Computed values

Ag5In12Sn [I422], (116) surface by r²SCAN → surface energy σ 0.50 J m-2
magnesium thioaluminate [Fd3̄m], temperature: 300 by r2SCAN+rVV10 → c-axis phonon thermal conductivity κph at T = 300 K (Boltzmann transport equation, r²SCAN meta-GGA) 11.14 W/(m K)
V₄N₅ [P6₃/mmc] by GGA-PBEsol (remark: the magnetic order is undecided) → net magnetization 0.05 Bohr magnetons per atom
ZnIn₂SnP₄ [Pmn2₁] by r2SCAN+rVV10 → formation energy from the elements -0.30 eV atom⁻¹
NaMgBrCl₂ [Pnma], (0 1 0) face, a different cut by r²SCAN → surface energy σ 0.33 J m-2
TaV₄C₅ [I4/m], (0 0 1) face by r²SCAN → work function Φ 4.07 eV
Ti₂Pt₂AlSb [I4̄2d] by GGA-PBEsol → volume per atom 18.5 Å³ per atom
AgCd₄P₁₁ [F4̄3m] by r²SCAN → crystal density 4.18 g/cm^3, decomposition energy (negative if stable) 134 meV/atom, cohesion energy 2.81 eV atom⁻¹
LaBiOSe2 [P4/nmm] by HSE → calculated Eg 1.02 eV
Rb₄Pt₃S₅ [R3c] by r²SCAN → largest principal value of the r2SCAN BTE lattice thermal conductivity tensor at 300 K 0.59 W/(m K)
HfZrC [C2/m] by r²SCAN → compression modulus 130 GPa
α-selenium dioxide by r²SCAN → volume per atom 15.2 Å³ per atom; vs experimental value: volume 14.65 Å³/atom (173 K, diffraction)